Crystal	Space group	System	expt.	Functional	Result
Ga2TeSe	R3m	-	-	r2SCAN+rVV10	direction-averaged hole mass mh (harmonic mean) 0.271 mₑ
AlCu₂Ti	Fm-3m, no. 225	+1% equibiaxial strain in (110)	unstrained AlCu2Ti (Fm-3m): volume = 13.66 Å³/atom (diffraction)	r2SCAN+D3(BJ)-ATM	volume 13.4 Å^3/atom
Cd₂PbRb₂Se₄	C2/m, no. 12	-	-	PBEsol	ΔHf -0.80 eV per atom
RuSi (ruthenium monosilicide)	Pnma, no. 62	with the lattice vectors of PtSi	-	HSE06	lowest zone-center optical phonon frequency (negative if imaginary) 98.09 cm^-1
K2AuI	Fm-3m	-	-	HSE06	ΔHf -0.90 eV per atom
ZrRuN	P4/nmm	-	-	SCAN	average DOS within approximately ±0.2 eV of the Fermi level 0.581 states/eV per atom
Br₆CdCsSc	P312, no. 149	-	-	PET-MAD-S 1.6 (machine-learned potential)	VRH shear modulus G 6.03 GPa; isotropic Young's modulus in the Voigt–Reuss–Hill (VRH) scheme 16.21 GPa; stiffness matrix element C11 29.22 GPa; stiffness matrix element C12 13.97 GPa; stiffness matrix element C13 12.79 GPa; stiffness matrix element C33 21.10 GPa
InPd₆Sb	P-6m2, no. 187	-	-	r²SCAN	average DOS within approximately ±0.2 eV of the Fermi level 0.368 states/eV per atom
SrCuNiZn2	Cmcm	-	-	HSE06	ΔHf -0.11 eV per atom
Br₂Cs₂F₄Ge	I4/mmm, no. 139	-	-	PBEsol	stiffness matrix element C44 2.19 GPa; highest Gamma-point phonon wavenumber of the calculated cell 553.8 cm^-1; Poisson's ratio from the Hill-averaged bulk and shear moduli 0.366; longitudinal wave velocity of the polycrystalline aggregate 2.221 km s⁻¹; polycrystalline transverse sound velocity 1.022 km s⁻¹; ΘD (elastic) 112.2 K
Ta10MoW	C2/m	-0.75% biaxial strain in the (001) plane	-	HSE06	volume 17.5 Å^3/atom
BiTeF	P3m1	-0.8% uniaxial strain along [11-20]	-	r2SCAN+D3(BJ)-ATM+SOC	calculated smallest valence-to-conduction band gap at the same k-point 0.536 eV